Simulation summary

We ran r2SCAN+D3 on orthorhombic perovskite OsNaO<sub>3</sub> and found that its atomic volume is 10.7 Å³/atom.

When SnSr<sub>2</sub>Se<sub>5</sub> (P2<sub>1</sub>2<sub>1</sub>2) is calculated with PBE, the atomic volume is 28.1 Å³/atom. As measured, SnSr2Se5 (P21212) has a volume of 26.99 Å³/atom (293 K, diffraction).

When SnP<sub>2</sub>S<sub>6</sub> (R3) is calculated with r2SCAN+rVV10, the atomic volume is 22.6 Å³/atom.

We ran PBEsol on ZnWO4 (P2/c) and found that its atomic volume is 10.9 Å³/atom. Experiment gives it a volume of 11.03 Å³/atom (diffraction).

When Tl<sub>6</sub>SeI<sub>4</sub> (P4/mnc) is calculated with HSEsol, the atomic volume is 36.6 Å³/atom. Experiment gives Tl6SeI4 (P4/mnc) a volume of 37.04 Å³/atom (diffraction).

We ran PBE+D3 on TbRbSe<sub>2</sub> (R-3m) and found that its atomic volume is 30.1 Å³/atom. When TbRbSe2 (R-3m) is measured, the volume is 30.37 Å³/atom (153 K, diffraction).

We ran rev-vdW-DF2 on ZnSeO<sub>3</sub> (Pbca) and found that its atomic volume is 13.5 Å³/atom. Experiment gives it a volume of 13.40 Å³/atom (diffraction).

When Cr<sub>2</sub>GeC MAX phase (P6<sub>3</sub>/mmc) is calculated with r2SCAN+rVV10, the atomic volume is 11.6 Å³/atom.